We ran HSE06 on Al$_{2}$SrBr$_{8}$ (P2/c) and found that its theoretical minimum direct band gap is 5.26 eV and its theoretical energy gap including spin-orbit interaction is 5.22 eV.
When Bi$_{2}$Mn$_{2}$Ba$_{2}$O (P6$_{3}$/mmc) is calculated with HSE06, the theoretical minimum direct band gap is 1.49 eV and the theoretical energy gap including spin-orbit interaction is 1.00 eV.
When TbCs$_{3}$F$_{6}$ (Fm$\bar{3}$m) is calculated with HSE06 (remark: 4f levels left out), the theoretical minimum direct band gap is 7.72 eV.
We ran HSE06 on ZnMnAs2O7 (P21/c) and found that its theoretical minimum direct band gap is 3.17 eV.
We ran HSE06 on Ti$_{3}$O$_{5}$ (Cmc2$_{1}$) and found that its theoretical minimum direct band gap is 1.57 eV. Measurements on Ti3O5 (C2/m) find a band gap of 0.14 eV.
We ran HSE06 on SnTlAsF$_{6}$ (P3) and found that its theoretical minimum direct band gap is 4.39 eV, its theoretical energy gap including spin-orbit interaction is 4.10 eV and its theoretical minimum direct band gap with spin-orbit coupling is 4.15 eV.
When K3Na2AuP2 (P63/mmc) is calculated with r²SCAN+rVV10, the theoretical minimum direct band gap is 0.94 eV and the theoretical energy gap including spin-orbit interaction is 0.88 eV.
When PuAc$_{2}$K$_{3}$O$_{6}$ (C2/m) is calculated with HSE06, the theoretical minimum direct band gap is 2.37 eV.
We ran HSE06 on AuTlCl$_{3}$ (C2/m) and found that its theoretical minimum direct band gap is 2.01 eV, its theoretical energy gap including spin-orbit interaction is 1.68 eV and its theoretical minimum direct band gap with spin-orbit coupling is 1.92 eV.
We ran r²SCAN+rVV10 on SeI$_{2}$Br$_{6}$ (C2/c) and found that its theoretical minimum direct band gap is 1.46 eV and its theoretical energy gap including spin-orbit interaction is 1.35 eV.
When IrY$_{3}$O$_{7}$ (P2$_{1}$/m) is calculated with HSE06, the theoretical minimum direct band gap is 1.77 eV.
When Br6 Li2 Mn1 Sn1 (R3) is calculated with HSE06, the theoretical minimum direct band gap is 3.89 eV and the theoretical energy gap including spin-orbit interaction is 3.62 eV.
When NaCmSe$_{2}$ (R$\bar{3}$m) is calculated with HSE06, the theoretical minimum direct band gap is 2.62 eV and the theoretical energy gap including spin-orbit interaction is 2.40 eV.
We ran HSE06 on AlEuF$_{5}$ (Immm) and found that its theoretical minimum direct band gap is 3.20 eV.
We ran r²SCAN+U on PdCdCuO$_{4}$ (Imma) and found that its theoretical minimum direct band gap is 1.20 eV.
We ran HSE06 on NiPS3 (R-3) and found that its theoretical minimum direct band gap is 3.05 eV. When NiPS3 (monoclinic, C2/m) is measured, the band gap is 1.6 eV (approximate).